## orthorhombic NbTiSi<sub>4</sub> [F222, #22]
optB88-vdW results
remark: doubtful: it includes the strain energy of another functional's geometry
enthalpy of formation: -0.41 eV per atom

## tetragonal ordered Mg<sub>0.5</sub>Zn<sub>0.5</sub>O [P4/nmm, #129]
PBE+D3(BJ) results
calculated E<sub>g</sub> (direct): 2.753 eV
lab value: Mg0.5Zn0.5O (alloy, P63mc): band gap = 4.5 eV (film)

## greenockite (cadmium sulfide)
LDA results
remark: without LO-TO splitting
highest phonon wavenumber at q = 0 (without LO–TO splitting): 302 cm-1
lab value: CdS (F-43m): highest zone-centre phonon = 246 cm⁻¹ (film, 4.1 nm, 100 K, in situ resonant Raman)

## cubic AlN (aluminum nitride) [Fm-3m, #225]
r2SCAN results
calculated E<sub>g</sub> (direct): 6.014 eV
lab value: AlN (F-43m): smallest direct gap = 5.93 eV (film, spectroscopic ellipsometry)

## Ba2Bi [I4/mmm]
PBE+D3(BJ) results
V/N: 44.3 Å3/atom

## cubic perovskite BaMoO<sub>3</sub>, at 10 GPa
PBE results
lowest optical phonon frequency at Γ (imaginary shown as negative): 148.1 cm-1

## orthorhombic ordered Mg<sub>0.75</sub>Zn<sub>0.25</sub>O [Imm2, #44], under uniaxial strain of -2% in the [100] direction
PBE results
effective mass of electrons: 0.31 m_e

## rhombohedral FeNiO<sub>3</sub> [R-3, #148]
PET-OMat-S (machine-learned potential) results
V/N: 10.2 Å3/atom

## trigonal Al<sub>3</sub>PAsSb [P3m1, #156]
PBE+D3 results
V/N: 24.3 Å3/atom

## wurtzite indium arsenide [P6<sub>3</sub>mc, #186], +1.5% [1-100]/[11-20] shear strain
PBEsol results
lowest optical phonon frequency at Γ (imaginary shown as negative): 38.62 cm-1

## cubic Mo<sub>2</sub>NiAl [Fm-3m, #225], at 6 GPa
SevenNet-l3i5 (machine-learned potential) results
lowest optical phonon frequency at Γ (imaginary shown as negative): 64.36 cm-1

## InB5N6 [P3m1]
r2SCAN+D3(BJ)-ATM+SOC results
enthalpy of formation: -0.64 eV per atom

## orthorhombic CoPtGeSi [Pmn2<sub>1</sub>, #31]
SevenNet-0 (machine-learned potential) results
K<sub>0</sub>: 147 GPa

## trigonal Pb<sub>2</sub>Ga<sub>2</sub>Te<sub>5</sub> [P-3m1, #164], -1% (11-20) biaxial strain
rev-vdW-DF2 results
lattice constant c: 16.68 Å
ρ: 7.369 g/cm3
average nearest-neighbor distance ⟨d<sub>NN</sub>⟩: 2.986 Å
shortest Te–neighbor distance in the first coordination shell: 2.841 Å
maximum distance from Te to its first-shell neighbors: 3.223 Å
relative change in the (11-20) interplanar spacing: 1.658 %

## trigonal Al<sub>3</sub>SbAs<sub>2</sub> [P3m1, #156]
PBE+SOC results
hole conductivity effective mass (directional harmonic mean): 0.206 m_e

## monoclinic TaNbO<sub>5</sub> [Pm, #6], under uniaxial strain of +1% in the [100] direction
PBEsol results
remark: doubtful
hole conductivity effective mass (directional harmonic mean): 2.076 m_e